DFT (PBEsol) predicts that Cu3As (space group Pm-3m) has a volume of 13 A^3/atom. As measured, Cu3As (P-3c1) has a volume of 13.48 Å³/atom (diffraction). SevenNet-l3i5+D3(BJ) (machine-learned potential) predicts that Ge2CO2 (space group I-4m2) (remark: doubtful: it relaxed to a cell whose proportions differ from the given one's by over 8%) has a min. optical phonon freq. at Γ (imag. as negative) of 144.5 cm^-1.